First-principles data

According to PBEsol, La3Cu3Sb4 (space group I-43d) (at 6 GPa) has a lattice constant a of 9.539 Å, a calculated density of 8.376 g/cm³, an average distance from each atom to its closest neighbor of 2.738 Å, a min. Cu–1NN distance of 2.659 Å, a maximum first-shell Cu–neighbour separation r_max of 2.921 Å and a volumetric change of -6.286 %. Experiment gives La3Cu3Sb4 (I-43d) at ambient pressure a = 9.83 Å. According to PBEsol+DMFT, MgHfRh4Zn2 (space group P4/mmm) has a maximum dynamically screened moment of a d shell in the paramagnetic state of 0.042 μ_B, a largest instantaneous d-shell magnetic moment of 1.096 μ_B and a quasiparticle mass renormalization of 1.095. According to rMS-RPBEl, ScPtCoCu (space group Pmmm) has a magnetic moment of 0.25 μB per atom. At the PET-OMat-S (machine-learned potential) level, Ir6Cu3AlIn2 (space group C2/m) shows an atomic volume of 14.8 A^3/atom.